{"compound": "CsPdSe", "space_group": "C2/m", "system": "V_Se^{×}, Se-rich", "method": "DFT (r2SCAN)", "E_form [eV]": 3.27}
{"compound": "ordered Rb0.25K0.75Cu3Se2", "space_group": "P-3m1", "method": "DFT (r2SCAN)", "crystal density [g/cm3]": 4.28, "energy relative to competing phases [meV per atom]": 35, "energy of cohesion [eV/atom]": 3.43}
{"compound": "Li2Pt3As", "space_group": "R-3m", "system": "(0001) surface", "method": "DFT (r2SCAN)", "remark": "on (0001), S next to Li and Pt, H to Pt", "adsorption energy ΔE_ads of H2S dissociated into neighboring fragments, calculated with r2SCAN [eV]": -0.82}
{"compound": "Si5O(AsO4)6", "space_group": "P-31c", "method": "DFT (r2SCAN)", "ΔHf [eV/atom]": -1.91}
{"compound": "Ta2Ni4Ir3Al6", "space_group": "R-3m", "system": "no spin", "method": "DFT (r2SCAN)", "ΔHf [eV/atom]": -0.65}
{"compound": "KTaN2", "space_group": "R-3m", "system": "(10-17)-oriented surface", "method": "r2SCAN+rVV10", "surface energy σ [J/m²]": 0.97}
{"compound": "LiMg2Ni", "space_group": "Fm-3m", "method": "DFT (r2SCAN)", "modulus of rigidity [GPa]": 33, "E [GPa]": 83}
{"compound": "Ni2PtIrO8", "space_group": "Cmm2", "method": "hybrid DFT (HSE06)", "volume [Å^3/atom]": 9.8}
{"compound": "Sr3Sc2O5Cl2", "space_group": "I4/mmm", "method": "hybrid DFT (HSE06)", "calculated bandgap energy [eV]": 5.78}
{"compound": "PrCuO2", "space_group": "P6_3/mmc", "measured": "PrCuO2 (R-3m): volume 17.34 Å³/atom (diffraction)", "method": "DFT (r2SCAN)", "volume [Å^3/atom]": 17.7}
{"compound": "Zr2Si3", "space_group": "Pmmn", "method": "DFT (PBEsol)", "modulus of rigidity [GPa]": 99, "E [GPa]": 241}
{"compound": "HfTiGe2SbTe", "space_group": "P4/nmm", "method": "r2SCAN+rVV10", "B0 [GPa]": 103}
{"compound": "LiIn5Se8", "space_group": "P-42m", "method": "r2SCAN+rVV10", "calculated Eg^dir [eV]": 1.22}
{"compound": "Cs2Cu3GaS4", "space_group": "Ibam", "method": "DFT (r2SCAN)", "net magnetic moment μ [μB/atom]": 0.00}
{"compound": "copper germanate (CuGeO3)", "space_group": "P-1", "measured": "CuGeO3 (Pmma): volume 11.98 Å³/atom (diffraction)", "method": "r2SCAN+U+rVV10", "volume [Å^3/atom]": 10.8}
{"compound": "Ta3O2", "space_group": "Aem2", "method": "r2SCAN+rVV10", "crystal density [g/cm3]": 13.54, "energy relative to competing phases [meV per atom]": 94, "energy of cohesion [eV/atom]": 7.84, "electronic DOS g(EF) [per eV per atom]": 0.05}
{"compound": "chalcopyrite magnesium silicon phosphide", "method": "HSEsol", "ΔHf [eV/atom]": -0.49}
{"compound": "BaAu2O2", "space_group": "I4_1/amd", "system": "(001)-oriented surface", "method": "r2SCAN+rVV10", "surface energy σ [J/m²]": 0.90}
{"compound": "PtIn", "space_group": "C2/m", "system": "(510)-oriented surface", "method": "DFT (r2SCAN)", "electron work function [eV]": 4.56}
{"compound": "Zn4Be3H4Te5", "space_group": "P1", "method": "r2SCANh", "volume [Å^3/atom]": 20.3}
{"compound": "Ti3AlGeSi4", "space_group": "I41/amd", "method": "DFT (r2SCAN)", "crystal density [g/cm3]": 4.46, "energy relative to competing phases [meV per atom]": 8, "electronic DOS g(EF) [per eV per atom]": 0.30}
{"compound": "ZrTiFeNiSb2", "space_group": "R3m", "method": "r2SCAN+rVV10", "B0 [GPa]": 148}
{"compound": "La4NiCd", "space_group": "F-43m", "method": "DFT (r2SCAN)", "ΔHf [eV/atom]": -0.26}
{"compound": "BeGeP2", "space_group": "I-42d", "method": "G₀W₀@r2SCAN (with r2SCAN's spin-orbit coupling added)", "calculated Eg^dir (G0W0+SOC) [eV]": 2.08, "calculated G0W0+SOC direct–fundamental gap difference [eV]": 0.29}
{"compound": "GdMg3Mo6O15N", "space_group": "P3m1", "method": "r2SCAN+U", "B0 [GPa]": 149}
{"compound": "Bi8In3IrTa4O28", "space_group": "P1", "method": "evGW0 from r2SCAN", "smallest direct gap from eigenvalue self-consistent GW0 [eV]": 2.61}
{"compound": "RbCuHfSeS2", "space_group": "Cmcm", "method": "hybrid DFT (HSE06)", "calculated bandgap energy [eV]": 1.33}
{"compound": "Ca3Sc3AlSi2", "space_group": "Fmmm", "method": "DFT (r2SCAN)", "crystal density [g/cm3]": 2.43, "energy relative to competing phases [meV per atom]": 110, "energy of cohesion [eV/atom]": 3.91, "electronic DOS g(EF) [per eV per atom]": 0.49}
{"compound": "CaThGe3O9", "space_group": "R-3", "system": "(10-11)-oriented surface", "method": "DFT (r2SCAN)", "surface energy σ [J/m²]": 1.08}
{"compound": "potassium bismuthate (KBiO3)", "space_group": "P-31c", "system": "(0001)-oriented surface", "method": "DFT (r2SCAN)", "surface energy σ [J/m²]": 0.23}
{"compound": "O3-NaScO2", "space_group": "R-3m", "method": "r2SCAN+rVV10", "B0 [GPa]": 118}
{"compound": "Al2Te5", "space_group": "C2/m", "method": "r2SCAN+rVV10", "exfoliation energy (E_exf) [meV/Å^2]": 16.7}